Crystal, Space group, Case, Functional, Remark, Result, measured
Ga₆In₂Te₃Se₅, P3m1, at p = 1 GPa, PBE+D3(BJ), -, volume 26.8 Å³/atom, -
B₂Nb₂SO₇, Cm, "under biaxial strain of -3% in the (010) plane, other dimensions fixed", PBEsol, doubtful, mean electron effective mass 2.96 m_e, -
LaOs3Sn2, P6/mmm, -, PET-OMat-S (machine-learned potential), -, elastic constant C44 70.83 GPa; Poisson's ratio (Hill average) 0.346; longitudinal speed of sound in a polycrystal 4.235 km/s; transverse speed of sound in a polycrystal 2.054 km/s; elastic Debye temperature 251.7 K, -
AlGaNP, Pmm2, [100] axis strained uniaxially by -1.5%, PET-OMAD-S (machine-learned potential), -, volume 15.0 Å³/atom, -
BiLi₂SbS₄, Pmma, -, PW91, -, calculated band gap 0.00 eV, -
Nb₂S₅, C2/m, -, PBE, -, density of states at the Fermi level 0.025 states/eV per atom; shear modulus (Hill average) 12.03 GPa; Young's modulus (Hill average) 31.39 GPa, -
alpha-Si3N4, P31c, +4.5% shear strain between [11-20] and [0001], PBE, -, energy relative to the unstrained cell 8.391 meV/atom; shear stress 5.568 GPa, -
yttrium monoaluminate (YAlO₃), Imma, [100] axis strained uniaxially by -0.75%, PBEsol, -, "hole mass (harmonic mean over directions) 0.963 m_e; energy relative to the unstrained cell 0.669 meV/atom; uniaxial stress, positive in tension -2.600 GPa", -
Sn₆Cu₅Au, C2/m, [100] axis strained uniaxially by +1.5%, PBE, -, volume 20.2 Å³/atom, -
α-tungsten monocarbide, -, in the WN lattice, r²SCAN, -, density of states within about 0.2 eV of the Fermi level 0.118 states/eV per atom, -
VTaS₂Se₂, P3m1, at p = 1.5 GPa, r²SCAN, -, density of states within about 0.2 eV of the Fermi level 0.431 states/eV per atom; spin polarisation near the Fermi level 10.85 %; largest spin moment on one atom 1.026 μB, -
hcp Ir, P63/mmc, +1% biaxial strain in the (0001) plane, LDA, -, volume 14.0 Å³/atom, unstrained Ir (Fm-3m): volume = 14.15 Å³/atom (diffraction)